Calculated properties

PET-OMat-S (machine-learned potential) gives hexagonal Sn4Mn6HfGe2 in P6/mmm (remark: without LO-TO splitting) an ω_max(Γ) of 297 cm⁻¹.

PET-OMat-S (machine-learned potential) gives rock-salt lead selenide in Fm-3m (remark: without LO-TO splitting) an ω_max(Γ) of 25 cm⁻¹. As measured, it has a zone-centre TO phonon of 44 cm⁻¹ (300 K).

CHGNet 0.3.0 (machine-learned potential) predicts that trigonal tellurium (-2% biaxial strain in the (0001) plane) (remark: doubtful: it relaxed to a cell whose proportions differ from the given one's by over 8%; without LO-TO splitting) has an ω_max(Γ) of 152 cm⁻¹. As measured, unstrained Te (hexagonal (trigonal) tellurium, P3121) has a highest zone-centre phonon of 141.1 cm⁻¹ (Raman).

GGA-PBEsol gives cristobalite-type BPO4 in I-4 (remark: without LO-TO splitting) an ω_max(Γ) of 1099 cm⁻¹.